DFT results

1. Nb (space group Im-3m), +0.75% uniaxial strain along [001]: r2SCAN meta-GGA volume 18.0 Å³ per atom; vs measured: unstrained Nb (Im-3m): volume 18.07 Å³/atom (diffraction)
2. A15 AuTa3 (space group Pm-3n, no. 223), +0.5% uniaxial strain along [001]: LAK density of states within about 0.2 eV of the Fermi level 1.235 states/eV per atom
3. orthorhombic C4TiW3 (space group Cmmm, no. 65): DFT (PBEsol) density of states within about 0.2 eV of the Fermi level 0.423 states/eV per atom
4. tetragonal CoNbPdSi2 (space group I-4m2, no. 119): HSE06 hybrid DFT density of states within about 0.2 eV of the Fermi level 0.161 states/eV per atom, spin polarisation near the Fermi level -11.27 %, largest spin moment on one atom 1.680 μB
5. ZrS2Br2 (space group C2/m), +2% biaxial strain in the (001) plane: PBE0-1/3 theoretical smallest direct gap 3.707 eV
6. tetragonal GeMgZr2 (space group P4/mmm, no. 123): DFT-LDA formation energy -0.36 eV per atom
7. tetragonal InNSc2Y (space group P4/mmm, no. 123): DFT (PBEsol) formation energy -1.17 eV per atom
8. tetragonal Ge3Si (space group P-4m2, no. 115), at 4 GPa: PET-OMat-S (machine-learned potential) volume 21.6 Å³ per atom
9. monoclinic AlIn2PSb2 (space group Cm, no. 8), at 1 GPa: DFT (PBEsol) theoretical band gap 0.33 eV
10. tetragonal AsLa2NbO8 (space group I-4m2, no. 119): r2SCAN meta-GGA volume 15.8 Å³ per atom
11. tetragonal I4OW (space group I4/m, no. 87): vdW-DF-cx lowest optical phonon at the zone centre (negative if imaginary) 59.82 cm⁻¹
12. trigonal Al3InN4 (space group P3m1, no. 156), +3% uniaxial strain along [0001], other dimensions held: HSE06 hybrid DFT theoretical band gap 2.27 eV
13. AgCuAl2 (space group P63mc): r2SCAN meta-GGA density of states within about 0.2 eV of the Fermi level 0.206 states/eV per atom
14. orthorhombic GeMn2PrSi (space group Cmcm, no. 63): MS1 (remark: doubtful) density of states within about 0.4 eV of the Fermi level 0.757 states/eV per atom, spin polarisation near the Fermi level 0.82 %, largest spin moment on one atom 2.132 μB
15. orthorhombic CuNiRuTa (space group Pmmm, no. 47): DFT (PBEsol) (remark: doubtful) mean Fermi velocity 3.519 10⁵ m/s
16. HfNbTa2Ge2 (space group Cmcm): BEEF-vdW volume 18.0 Å³ per atom
17. hexagonal AgLaPt4 (space group P-6m2, no. 187): PET-MAD-S 1.6 (machine-learned potential) shear modulus (Hill average) 63.12 GPa, Young's modulus (Hill average) 167.3 GPa, elastic constant C11 244.5 GPa, elastic constant C12 109.5 GPa, elastic constant C13 110.5 GPa, elastic constant C33 289.1 GPa
18. tetragonal As2La2O2PdZn (space group P-4m2, no. 115): HLE17 density of states within about 0.2 eV of the Fermi level 0.513 states/eV per atom
19. hexagonal nickel monoaluminide (NiAl) (space group P6_3/mmc, no. 194): r2SCAN meta-GGA (remark: without LO-TO splitting) highest zone-center phonon 313 cm⁻¹
20. tetragonal CoSiSr (space group P4/nmm, no. 129): MS-B86bl formation energy -0.39 eV per atom
21. rhombohedral potassium lanthanum sulfide (KLaS2) (space group R-3m, no. 166), -1.5% uniaxial strain along [1-100]: HSE06 hybrid DFT lowest optical phonon at the zone centre (negative if imaginary) 90.80 cm⁻¹
22. rhombohedral InO3Sb (space group R3m, no. 160), at 1.5 GPa: SG4 volume 15.4 Å³ per atom
23. rhombohedral Ag2AuNi (space group R3m, no. 160): DFT (PBEsol) (remark: without LO-TO splitting) highest zone-center phonon 237 cm⁻¹
24. tetragonal Ge6PbSi (space group I-4, no. 82), +3% biaxial strain in the (001) plane: HSE06 hybrid DFT energy relative to the unstrained cell 15.66 meV/atom, mean in-plane stress, positive in tension 3.275 GPa
25. triclinic AgHgLiSe3SiTe (space group P1, no. 1): DFT (PBEsol) formation energy -0.41 eV per atom
26. Pb7Sn3 (space group C2/m), +2% biaxial strain in the (001) plane, other dimensions held: HSE06 hybrid DFT density of states within about 0.2 eV of the Fermi level 0.460 states/eV per atom, mean in-plane stress, positive in tension 2.004 GPa
27. tetragonal AlMg2NaS4 (space group I-42m, no. 121), -1.2% biaxial strain in the (100) plane: r2SCAN meta-GGA theoretical band gap 4.06 eV
28. rocksalt lithium fluoride, +1.6% biaxial strain in the (110) plane, other dimensions held: DFT (PBEsol) mean distance to the nearest neighbour 2.018 Å, shortest distance from Li to its first shell of neighbours 2.018 Å, longest distance from Li to its first shell of neighbours 2.034 Å
29. GaAl2N3 (space group Imm2), at 9 GPa: PET-MAD-S 1.6 (machine-learned potential) volume 10.3 Å³ per atom
30. Mo2Ru4AgAl (space group R-3m): BEEF-vdW volume 14.9 Å³ per atom
31. Cu3Au-type Ir3Ti: HISS+SOC (remark: without LO-TO splitting) highest zone-center phonon 213 cm⁻¹
32. hexagonal Cu5Mg (space group P-62m, no. 189): DFT (PBEsol) resistivity times mean free path, ρλ (in the basal plane) 8.796 10⁻¹⁶ Ω m², resistivity times mean free path, ρλ (along c) 6.524 10⁻¹⁶ Ω m², Poisson's ratio (Hill average) 0.327, longitudinal speed of sound in a polycrystal 4.822 km/s, transverse speed of sound in a polycrystal 2.445 km/s, elastic Debye temperature 353.1 K